compound, symmetry, case, functional, remark, bulk elastic modulus [GPa], measured
W2Mo2SeS7, Cm, -, GFN1-xTB (tight binding), -, 58, -
ZrC, P63/mmc, -, PET-MAD-S 1.6 (machine-learned potential), -, 195, "ZrC (NaCl type (B1), Fm-3m): bulk modulus = 214.2 GPa (298 K, sample density 6.118 g/cm3)"
monoclinic HfSi5C6, Pm, -, GFN1-xTB (tight binding), -, 181, -
tetragonal GaAl2N3, I-4m2, -, PBEsol, -, 198, -
Y6ZnInC2, P4/mmm, -, MACE-MPA-0 (machine-learned potential), -, 74, -
chalcopyrite magnesium silicon nitride, I-42d, -, r2SCAN, -, 188, MgSiN2 (Pna21): bulk modulus = 184 GPa (powder)
tetragonal SnSi3, P-4m2, -, LAK, -, 77, -
HfIn3N4, Pm-3m, -, PBEsol, -, 186, -
monoclinic ZrPt7Si8, Pm, -, MACE-MPA-0 (machine-learned potential), -, 172, -
trigonal Cu2ScGaO4, P-3m1, -, PBEsol, -, 154, -
orthorhombic MgAgCu, Imma, -, EAM (force field), -, 82, -
TiVC2, P4/mmm, -, MACE-MPA-0 (machine-learned potential), -, 314, -
monoclinic CoPtPdNi, Pm, -, EAM (force field), -, 208, -
rhombohedral Cd3ZnSSe3, R3m, -, PET-OMat-S (machine-learned potential), -, 49, -
Si3N4, I-43d, on the lattice of Ge3N4, PBE, -, 115, "unstrained Si3N4 (β, P63/m): bulk modulus = 225 GPa (ceramic, sintered with 2 wt% Al2O3 and 6 wt% Y2O3, over 99.5% dense)"
cubic MoCo2, Fd-3m, -, r²SCAN+rVV10, doubtful, 229, -
trigonal In2AlP2As, P3m1, -, GFN1-xTB (tight binding), -, 64, -
fluorite hafnium oxide, -, -, MACE-MPA-0+D3(BJ) (machine-learned potential), -, 259, "HfO2 (PbCl2 type, Pnma): bulk modulus = 340 GPa"
hexagonal HgZnS2, P6_3mc, lattice fixed to that of HgZnSe2, PET-MAD-S 1.6 (machine-learned potential), -, 31, -
tetragonal Fe3Pt2Ni3, P4mm, -, EAM (force field), -, 184, -
rock-salt lead telluride, -, -, r2SCAN, -, 42, "bulk modulus = 45.6 GPa (rock salt, 0 K, ultrasonic wave velocity in single crystal)"
tetragonal Sr2CdInBi4, I-4m2, -, PET-OMAD-S (machine-learned potential), -, 35, -
wurtzite aluminum antimonide, -, -, PBE, -, 49, AlSb (F-43m): bulk modulus = 56 GPa
hexagonal copper indium sulfide (CuInS2), P6_3/mmc, -, PBEsol+U, -, 67, "CuInS2 (chalcopyrite, I-42d): bulk modulus = 71.1 GPa"